DFT results

A (0001)-oriented surface of barium niobium vanadium oxide (BaNb2V2O11) in R-3m, #166 (outermost layer half a plane of Ba, subsurface O, from the bulk band edges) was studied in r²SCAN, where its ionization potential equals 5.62 eV. Within r2SCAN+rVV10, a (110)-oriented surface of magnesium cadmium zinc telluride (MgCd2ZnTe4) in I-4, #82 (outermost layer Te, subsurface MgCd, from the bulk band edges) is found to have an electron affinity of 3.85 eV. Within HSE06, a statistically disordered mixed crystal of Y0.754Ho0.246N in Fm-3m, #225 (remark: 4f levels left out) is found to have a calculated least direct gap of 1.51 eV and a calculated gap bowing of -0.01 eV. Li replacing Zn in ordered Mg0.8Zn0.2Se in R3m, #160 (in the growth limit that most favours this defect) was studied in r2SCAN+rVV10 with HSE06 band edges (remark: further charges may be stable), where its formation energy with Fermi level at valence band top (charge 0) equals 0.82 eV and its formation energy with Fermi level at valence band top (charge -1) equals 1.67 eV. The (130) surface of CaReO4Cl·2H2O in Cmcm (ending in O (out of ReO4) over ClH2, ReO3 (out of ReO4) and Ca, from the bulk band edges) was studied in HSE06, where its ionization potential equals 8.63 eV. Within r2SCAN with HSE06 band edges, C replacing P in hexagonal Li3P in P6_3/mmc, #194 (in the growth limit that most favours this defect) is found to have a formation energy with Fermi level at valence band top (charge +1) of 1.96 eV, a formation energy with Fermi level at valence band top (charge 0) of 2.30 eV and a formation energy with Fermi level at valence band top (charge -1) of 3.29 eV. The (100) surface of GaAl3As4 in P-43m (ending in Al (out of GaAl) over 2 As, from the bulk band edges) was studied in HSE06, where its ionization potential equals 5.62 eV. ordered Ge0.5Si0.5S2 (101) in I-4, #82 (outermost layer half a plane of S, subsurface S and Si, from the bulk band edges) was studied in r²SCAN, where its ionization potential equals 7.91 eV. beta-K2SO4-type Ba2SiO4 (100) (outermost layer Ba, subsurface 3 O, Si and BaO, from the bulk band edges) was studied in HSE06, where its electron affinity equals -0.38 eV. La4Ge3S12 in R3c was studied in r²SCAN, where its nearest neighbours (Ge–S) equals 2.20 Å and its nearest neighbours (La–S) equals 2.90 Å. Within r2SCAN on a learned potential's paths, Cu hopping between interstitial positions in stannite Cu2HgGeS4 (ion charge: 1, path: the easiest) is found to have a migration barrier of 0.38 eV. Within r2SCAN+U, the (10-10) surface of Mg2Mo3O8 in P63mc (ending in half a plane of O over O, from the bulk band edges) is found to have an electron affinity of 4.27 eV. Within r²SCAN, the (100) surface of Ba2AlSbO6 in Fm-3m (ending in AlSbO4 over Ba2O2, from the bulk band edges) is found to have an ionization potential of 6.64 eV. Within r2SCAN+rVV10 with HSE06 band edges, a Te-on-Se antisite defect in KAgHfTe2Se in P2_1/m, #11 (in the growth limit that most favours this defect) is found to have a formation energy with Fermi level in mid gap of 0.19 eV. Within r2SCAN+rVV10, the (331) surface of vacancy-ordered double perovskite Cs2PtCl6 in Fm-3m (ending in 2 Cl over CsCl, from the bulk band edges) is found to have an electron affinity of 5.04 eV. A vacant O site in wurtzite BeO was studied in r2SCAN with HSE06 band edges (remark: further charges may be stable), where its emission width at 300 K (electron capture at charge +1) equals 0.96 eV. C14H10HgN6S2 (20-1) in C2/c, #15 (outermost layer CNS (out of CHNS), subsurface H (out of CH2), H (out of CH), half a plane of C, half a plane of C, Hg, HN, half a plane of C, half a plane of C, CHNS, C (out of CH), CH (out of CH2) and 2 N, from the bulk band edges) was studied in HSE06, where its ionization potential equals 7.24 eV. Within r²SCAN, Bi2Si3O9 in P63/m is found to have a volume of 13.8 Å³/atom. Ni on Zr's site in Ba6SrZr(BO3)6 in R-3 (in the growth that favours it most) was studied in r2SCAN with HSE06 band edges (remark: further charges may be stable), where its formation energy with Fermi level in mid gap equals -1.28 eV. A Ca-on-Sr antisite defect in ordered Sr0.5Ca0.5F2 in R-3m, #166 (in the growth limit that most favours this defect) was studied in r2SCAN with HSE06 band edges, where its formation energy with Fermi level at valence band top (charge 0) equals -0.02 eV. Nb2P4O15 in P2_1, #4 was studied in r²SCAN, where its formation energy equals -2.50 eV/atom. An electron trapped by its own lattice distortion in lutetium tungsten oxide (Lu2WO6) in P2_12_12_1, #19 was studied in r²SCAN, where its trapping energy equals 0.68 eV, its level below conduction band equals 1.57 eV, its distortion energy equals 0.89 eV and its hopping barrier equals 0.19 eV. 1T-TiTe2 in P-3m1, #164 was studied in r2SCAN+rVV10, where its volume equals 27.3 Å³/atom. In experiments on it, the volume is 26.76 Å³/atom (diffraction). Within r²SCAN, Ag hopping between interstitial positions in BN in P6_3/mmc, #194 (hexagonal, 1+ charge state) is found to have a migration barrier (within the (0 0 1) plane) of 0.02 eV.